First-principles data

Task: estimate the r2SCAN+U result for NiCr2GeO6 (R3, #146).
Answer: modulus of rigidity 121 GPa and Young's modulus 308 GPa

Q: What does r²SCAN give for gamma-lithium beryllium silicate?
A: The volume per atom is 9.0 Å³/atom.
As measured, Li2BeSiO4 (Pc) has a volume of 8.88 Å³/atom (diffraction).

Task: estimate the r2SCAN+U result for barium monoferrite (BaFe2O4) (P31m, #157).
Answer: site magnetic moment (max.) 3.64 μ_B, volume magnetization μ0M 0.00 T and min(E_non-FM) − EFM -328 meV per magnetic atom
Experiment gives BaFe2O4 (gamma, stuffed tridymite, orthorhombic Cmc2_1, Cmc21) an ordered moment of 3.74 μB (for Fe, 300 K, neutron powder diffraction).

Q: What does r²SCAN give for Li4Ti5V6S24 (R-3, #148)?
A: The volume per atom is 18.7 Å³/atom.

Task: estimate the r2SCAN+rVV10 result for CsAgMgI4 (I222, #23).
Answer: E_f -1.10 eV atom⁻¹

Task: estimate the r²SCAN result for Hf2Ti2Cu3 (P6/mmm, #191) (remark: the magnetic order is undecided).
Answer: site magnetic moment (max.) 0.35 μ_B, volume magnetization μ0M 0.00 T, abs(P(EF)) 0.0 % and min(E_non-FM) − EFM -2 meV per magnetic atom

Task: estimate the r2SCANh result for Ag2MnS2 (Cc).
Answer: calculated minimum direct band gap 2.60 eV and theoretical density 4.96 g cm⁻³

Task: estimate the HSE06 result for Rb2SeBr6 (Fm-3m, #225).
Answer: calculated minimum direct band gap 2.61 eV